Calculated properties

At the PBE+U level, CuV2O5 (space group Cmcm) shows a formation energy from the elements of -2.0 eV atom⁻¹.

According to PBE+D3(BJ), Sb2Te3 (antimony(III) telluride) (space group R-3m) (remark: without LO-TO splitting) has a highest Γ-point phonon frequency of 168 1/cm. Measurements on it find a highest zone-centre phonon of 165 cm⁻¹ (rhombohedral, Raman spectroscopy).

According to r²SCAN, a sheet of W2MoS3Se3 (remark: doubtful) has a conduction band minimum below the vacuum level of 3.8 eV.

At the HSE06@PBE level, monoclinic potassium hexabromostannate (-1.5% biaxial strain in (001), no Poisson relaxation) shows a calculated minimum direct band gap of 2.816 eV.

At the r²SCAN level, HgZn3S2Se2 (space group Cm) (ε_[100] = +1.5%, uniaxial) shows a first-shell Hg bond distance (max.) of 2.628 Å and a ⟨ε⊥⟩ of -0.442 %.

According to PBEsol, WTaGe2Si2 (space group P4mm) has a formation energy from the elements of -0.3 eV atom⁻¹.

At the PBEsol level, Pt5NiGe2Si2 (space group Cm) ((001) in-plane biaxial strain of -1%) shows an electronic density of states at the Fermi level N(EF) of 0.366 states/eV per atom.

At the PBEsol+D3 level, Ga3AlN4 (space group P3m1) shows a CBM effective mass of 0.20 m₀.

At the SevenNet-0 (machine-learned potential) level, La2TiScO6 (space group P4/mmm) (remark: without LO-TO splitting) shows a highest Γ-point phonon frequency of 694 1/cm.

According to PBEsol, CoPtNi (space group P3m1) has a D(E) averaged from about 0.2 eV below to about 0.2 eV above EF of 1.159 states/eV per atom, an average vF of 3.313 10⁵ m/s, a DOS spin polarization near EF of -70.03 % and a largest local magnetic moment (spin contribution) of 1.800 μB.

At the rev-vdW-DF2 level, CdHgS2 (space group P3m1) shows an average volume per atom of 26 Å^3/atom.

At the LDA level, B1 hafnium mononitride shows an average volume per atom of 11 Å^3/atom. In the lab, HfN (Fm-3m) shows a volume of 11.53 Å³/atom (diffraction).

At the SevenNet-0 (machine-learned potential) level, VZn2Ge (space group P4/mmm) (remark: doubtful: it relaxed to a cell whose proportions differ from the given one's by over 8%) shows an average volume per atom of 15 Å^3/atom.

At the PBEsol level, CoSn2 (cobalt distannide) (space group I4/mcm) shows a D(E) averaged from about 0.2 eV below to about 0.2 eV above EF of 0.487 states/eV per atom.

According to PET-OMat-S (machine-learned potential), Al3N2P (space group P3m1) has a bulk modulus B0 of 129 GPa.

At the r²SCAN level, WHfO4 (space group P2/c) (remark: doubtful: it includes the strain energy of another functional's geometry) shows a formation energy from the elements of -2.8 eV atom⁻¹.

At the PBE+D4 level, Lu4Sb3P (space group Pm-3m) shows a formation energy from the elements of -1.1 eV atom⁻¹.

According to r²SCAN, Mg3ZnS4 (space group Pm-3m) (-2.25% biaxial strain in the (001) plane) has a strain energy per atom of 10.21 meV/atom and a direction-averaged in-plane stress σip (positive for tension) of -4.480 GPa.

According to WC, Lu2SbBi (space group R-3m) has a D(E) averaged from about 0.2 eV below to about 0.2 eV above EF of 0.158 states/eV per atom and an average vF of 7.603 10⁵ m/s.

According to PBEsol, Na2Si2O5 (sodium disilicate) (space group P4/mmm) ((100) in-plane biaxial strain of -1%) has an average volume per atom of 10 Å^3/atom. Experiment gives unstrained Na2Si2O5 (P21/c) a volume of 13.64 Å³/atom (diffraction).

According to LDA, Ru2GeSi (space group Pmn2_1) (remark: doubtful: it includes the strain energy of another functional's geometry) has a formation energy from the elements of -0.4 eV atom⁻¹.

According to PBE, Nb6CN2 (space group P312) (remark: doubtful: it includes the strain energy of another functional's geometry) has a formation energy from the elements of -0.8 eV atom⁻¹.

According to PBE, ZrCoH2 (space group Cmmm) has an average volume per atom of 9 Å^3/atom.

At the PBEsol level, PbFe2TiO6 (space group R3) shows a crystallographic density Dx of 6.867 g cm⁻³, a mean nearest-neighbour distance of 1.982 Å, a lattice parameter a of 5.256 Å, a lattice parameter c of 14.03 Å and an average Ti-site bond length (6 nearest neighbors) of 1.987 Å.

According to PBE, CdNiSe2 (space group R3m) ((0001) in-plane biaxial strain of -0.8%) has a lattice parameter a of 4.046 Å, a lattice parameter c of 20.18 Å, a crystallographic density Dx of 5.728 g cm⁻³, a mean nearest-neighbour distance of 2.431 Å, a d_min(Ni–first shell) of 2.351 Å and a first-shell Ni bond distance (max.) of 2.391 Å.

According to LDA, Mn3Co3GaGe (space group P4mm) has a D(E) averaged from about 0.2 eV below to about 0.2 eV above EF of 0.928 states/eV per atom, a DOS spin polarization near EF of 4.68 % and a largest local magnetic moment (spin contribution) of 2.560 μB.

According to PBE, Ni3CoN (space group R3m) has a net magnetization of 0.1 Bohr magnetons per atom.

At the MACE-MPA-0 (machine-learned potential) level, Si5C4Sn (space group R3m) (at 15 GPa) shows an average volume per atom of 12 Å^3/atom.

According to PBEsol, HfMoCN (space group P3m1) has an average volume per atom of 11 Å^3/atom.

According to PBEsol, InGaSeTe (space group Ima2) has a formation energy from the elements of -0.4 eV atom⁻¹.

According to PET-OMat-S (machine-learned potential), ScAuGe (space group P4_2/mmc) has an E − E(F-43m ordering) of 292.3 meV/atom.

According to SevenNet-l3i5+D3(BJ) (machine-learned potential), In2Ga3N5 (space group R3m) has a formation energy from the elements of -0.3 eV atom⁻¹.